According to MS2, KAgH3 in I4/mmm, #139 (remark: doubtful: it includes the strain energy of another functional's geometry) has a heat of formation of 0.01 eV per atom. According to r²SCAN+D3(BJ)-ATM, ordered Sr0.5Ca0.5RhSn in Imma, #74 has a heat of formation of -0.71 eV per atom. According to LDA, Ti3P4 in Pnma, #62 (remark: doubtful: it includes the strain energy of another functional's geometry) has a heat of formation of -0.94 eV per atom. According to r2SCAN, ZnSiAs2 in Pna21, #33 has a heat of formation of -0.27 eV per atom. Experiment gives ZnSiAs2 (I-42d) a formation enthalpy of -92.9 kJ/mol. At the r2SCAN level, Mg2ZrN2 in P-3m1, #164 shows a heat of formation of -1.20 eV per atom. At the r²SCAN+SOC level, VCu2Pd in I4/mmm, #139 shows a heat of formation of -0.08 eV per atom. At the HSE06 level, LiLuNiSn in F-43m, #216 shows a heat of formation of -0.65 eV per atom. According to PET-MAD-S 1.6 (machine-learned potential), LaYCu2Ga2 in P-3m1, #164 has a heat of formation of -0.54 eV per atom. According to r2SCAN, Na5AuO2Te in P4/mmm has a heat of formation of -1.22 eV per atom. At the PBEsol level, NiO in R-3m, #166 shows a heat of formation of -0.64 eV per atom. Measurements on NiO (R-3m) find a formation enthalpy of -239.7 kJ/mol (powder, 298 K, experimental value from Kubaschewski's thermochemical tables). At the PBEsol level, MgLaAg2Zn2 in P-3m1, #164 shows a heat of formation of -0.25 eV per atom. According to PBEsol+D3, ordered Zn0.25Cd0.75S0.25Te0.75 in Cm, #8 has a heat of formation of -0.36 eV per atom. At the HSE06 level, K2BaCd2O4 in C2/m shows a heat of formation of -1.44 eV per atom. At the RPA@r²SCAN level, PbB2S4 in I422, #97 shows a heat of formation of -0.66 eV per atom. According to LDA, Cu2ZnTiS4 in I-42m, #121 has a heat of formation of -0.85 eV per atom. At the r²SCAN+rVV10 level, HfMoSe3Te in P3m1, #156 shows a heat of formation of -0.90 eV per atom. At the HSE06 level, AuAlO2 in Pna21, #33 shows a heat of formation of -1.75 eV per atom. At the r²SCAN+SOC level, Ta6MoRh in Cmmm shows a heat of formation of -0.20 eV per atom. At the vdW-DF-C09 level, MoCu2 in I4/mmm, #139 shows a heat of formation of 0.19 eV per atom. At the r2SCAN level, KNaZrCl6 in I-4, #82 shows a heat of formation of -2.16 eV per atom. At the PBEsol level, SrCuBiSe3 in P21/m shows a heat of formation of -0.86 eV per atom. At the r2SCAN level, RuNi2Ag in R-3m, #166 shows a heat of formation of 0.27 eV per atom. At the PET-OMAD-S (machine-learned potential) level, Hf2Ta3VC6 in P3m1, #156 shows a heat of formation of -0.79 eV per atom. At the WC level, Ti2NbSn in P4/mmm, #123 shows a heat of formation of -0.33 eV per atom. At the PBEsol level, In2AlN2Sb in P3m1, #156 shows a heat of formation of -0.17 eV per atom. At the PBEsol level, Ta2GeC in P63/mmc shows a heat of formation of -0.58 eV per atom. According to r2SCAN, ordered Nb2BSn0.5Ge0.5 in P-6m2, #187 has a heat of formation of -0.53 eV per atom. According to r2SCAN, KSr2SbO in P4/mmm, #123 has a heat of formation of -1.73 eV per atom. According to r2SCAN, ordered In0.5Ga0.5As0.25P0.75 in Pmm2, #25 has a heat of formation of -0.41 eV per atom. According to HSE06, ScAg5 in P4/mmm, #123 has a heat of formation of -0.10 eV per atom. At the HSE06+D3(BJ) level, TeOCl2 in Pca21, #29 (remark: doubtful: it relaxed to a cell whose proportions differ from the given one's by over 8%) shows a heat of formation of -0.79 eV per atom. At the MACE-MPA-0 (machine-learned potential) level, Ca2CuNiIn4 in Amm2, #38 shows a heat of formation of -0.36 eV per atom.